Computed values

We ran PBE on the (100) surface of NiFe (space group C2/m) (8.3 Å film) and found that its theoretical band gap E$_g$ is 0.00 eV.

When the TlIn(11$\bar{2}$0) surface (space group R$\bar{3}$m) (slab thickness = 5.2 Å) is calculated with PBE, the work function is 3.86 eV.

When the MnP-type CrAs(010) surface (slab thickness = 7.2 Å) is calculated with LDA, the work function is 4.77 eV.

We ran PBEsol on the (11-20) surface of Na2Li2TeSe (space group R3m) (11.8 Å film) and found that its ionization potential is 4.61 eV.

We ran PBEsol on the (100) surface of GeSiO4 (space group Cmmm) (12.1 Å film) and found that its electron affinity (EA) is 5.28 eV.

We ran PBEsol on a N substitutional on O (next to 1 Cu) in Ag$_3$Cu$_5$O$_4$ (space group Pm) (with 25% nitrogen) and found that its theoretical maximum gap around the Fermi energy is 0.295 eV and its theoretical energy gap between occupied and unoccupied states is 0.000 eV.

When a B substitutional on N in delta-TiN (substitution level 1/16) is calculated with r2SCAN, the density of states within about 0.4 eV of the Fermi energy is 0.397 states/eV per atom.

When the (100) surface of NbWSi4 (space group C2/m) (12.0 Å film) is calculated with PBE (remark: doubtful: it includes the strain energy of another functional's geometry), the γ$_{surf}$ is 2.13 J/m2.

We ran LDA on an ultrathin sheet of GeBiSbTe4 (space group R3m) (1L nanosheet) and found that its ionization potential is 5.31 eV.

When a neutral O vacancy (site 3 of 5) in MgZn4O5 (space group R3m) (30-atom cell, from the pure elements) is calculated with MACE-MPA-0 (machine-learned potential), the formation energy E$_f$ is 4.29 eV.

When CsSrCl$_3$ (space group Cmcm) is calculated with PBEsol, the harmonic average of the effective mass of holes over crystal directions is 1.559 m₀, the G$_H$ is 7.94 GPa, the E$_{VRH}$ is 20.90 GPa, the VRH Poisson's ratio is 0.315 and the speed of sound (longitudinal, polycrystalline) is 3.001 km s⁻¹.

We ran LDA on the CuPt-type In$_{0.5}$Al$_{0.5}$P(11$\bar{2}$0) surface (slab thickness = 4.0 Å) (remark: doubtful: it includes the strain energy of another functional's geometry) and found that its γ$_{surf}$ is 0.76 J/m2.

We ran r2SCAN on the AuCuSnBi(11$\bar{2}$0) surface (space group P3m1) (slab thickness = 8.7 Å) and found that its γ$_{surf}$ is 0.62 J/m2.

We ran LDA on Ge5SiN8 (space group Pm) and found that its theoretical maximum gap around the Fermi energy is 2.492 eV and its theoretical energy gap between occupied and unoccupied states is 2.492 eV.

We ran GLLB-SC on ZrGeSi$_4$N$_8$ (space group Pm) and found that its theoretical band gap E$_g$ is 4.54 eV.

When InGaZnO$_4$ (space group R3m) is calculated with PBEsol, the theoretical band gap E$_g$ is 1.18 eV. As measured, InGaZnO4 (R-3m) has a band gap of 3.27 eV (powder, optical gap).